rSCAN run on RbMg4Sb3 [No. 166], neutral Rb_i, 32-site supercell (remark: doubtful: the moment doesn't fit the electron count, so bands are partly filled on this k-mesh) finished: total spin moment per cell = 0.555 Bohr magnetons, largest atomic spin magnetic moment = 0.018 Bohr magnetons
PET-OMAD-S (machine-learned potential) run on TiSn2PtSe8 [No. 1], neutral V_Se (site 7 of 8), pure-element reservoirs, 24-atom supercell (remark: doubtful: it includes the strain energy of another functional's geometry) finished: formation energy E_f = 1.65 eV
GGA-PBEsol run on A-site-ordered perovskite LaFe4Cu3O12 finished: density of electronic states g(E) within roughly 0.4 eV on either side of the Fermi level = 0.569 states/eV per atom, spin polarization around the Fermi energy = -23.70 %, largest atomic spin magnetic moment = 2.272 Bohr magnetons; vs measured: ordered moment = 4.03 μB (for Fe, 50 K, neutron powder diffraction)
HSE run on HfPt2NiSi4 [Pm], Au substituting for Pt (9-fold site), 1 in 8 finished: density of electronic states g(E) within roughly 0.4 eV on either side of the Fermi level = 0.263 states/eV per atom
MGGAC run on zeta-vanadium(V) oxide [No. 12], neutral H_i, 42-site supercell finished: total spin moment per cell = 0.962 Bohr magnetons, largest atomic spin magnetic moment = 0.845 Bohr magnetons
GGA-PBEsol run on TiMnRh2(110) surface [No. 123], film thickness 6.5 Å finished: net magnetic moment μ = 1.03 μ_B/atom
GGA-PBEsol run on GaAl2P2Sb [No. 44], Se_Sb, sublattice concentration 1/5 finished: energy of substitution = -0.58 eV
HSE run on MgRhCuSn(110) surface [No. 216], film thickness 8.9 Å finished: density of electronic states g(E) within roughly 0.2 eV on either side of the Fermi level = 0.319 states/eV per atom
HSE run on PdCuSn [No. 139] finished: calculated bandgap energy = 0.00 eV
GGA-PBEsol run on CmO2 [Fm-3m], In substituting for Cm, 1 in 8 finished: cell parameter a = 5.334 Å, mean dopant-site bond length (CN = 8) = 2.300 Å, ΔV_atom/V_atom = -1.309 %
r²SCAN run on Ti4VGe3(101) surface [No. 140], film thickness 11.1 Å finished: mean nearest-neighbor separation = 2.562 Å, z_max − z_min of the slab's atomic positions = 9.971 Å, shortest nearest-neighbor distance = 2.400 Å
EAM (force field) run on Co3Ag [P-6m2], (11-20) surface, 3.9 Å film finished: surface energy γ = 1.74 J/m²
PET-OMAD-S (machine-learned potential) run on Ta3AlC2 MAX phase, Zr_Ta (3-fold site), sublattice concentration 1/24 finished: energy of substitution = -0.39 eV
GGA-PBEsol run on MgMnIn4Se3S5 [No. 8] finished: average nearest-neighbor distance around S (CN = 4) = 2.575 Å, average nearest-neighbor distance around Se (CN = 4) = 2.670 Å
HSE run on Sc2Ni6Si [C2/m], (110) surface, 8.6 Å film finished: density of electronic states g(E) within roughly 0.2 eV on either side of the Fermi level = 0.439 states/eV per atom
SevenNet-l3i5 (machine-learned potential) run on HfPTe [No. 12], neutral V_Hf, pure-element reservoirs, 30-atom supercell (remark: doubtful: it relaxed to a cell whose proportions differ from the given one's by over 8%) finished: formation energy E_f = 3.99 eV
r2SCAN+rVV10 run on ZrBr2I2 [No. 2], In_Zr, sublattice concentration 1/6 finished: calculated largest Eg near the Fermi energy = 1.937 eV, calculated HOMO-LUMO energy gap ΔEHL = 0.000 eV
r2SCAN-L run on Ti2CuAl3 [No. 156], Au_Cu, sublattice concentration 1/4 finished: energy of substitution = -0.60 eV
vdW-DF2 run on 1T-tantalum(IV) sulfide, Zr_Ta, x_Zr = 25% finished: density of electronic states g(E) within roughly 0.4 eV on either side of the Fermi level = 0.552 states/eV per atom
HSE run on Y2NiGe [P21/m], (010) surface, 4.1 Å film finished: calculated Eg^dir = 0.375 eV
r²SCAN run on ordered ZnSe0.5Te0.5(010) surface [No. 8], film thickness 8.3 Å finished: electron affinity (EA) = 3.34 eV
mBEEF run on rhombohedral chromium trichloride, 2D sheet, 1 ML finished: VBM depth below vacuum = 7.83 eV
HSE run on Hg2Zn3S4Se [Cm] finished: shortest nearest-neighbor distance = 2.328 Å
HSE run on TiRhPtAu [No. 119] finished: density of electronic states g(E) within roughly 0.2 eV on either side of the Fermi level = 0.354 states/eV per atom, ⟨vF⟩ = 5.911 10⁵ m/s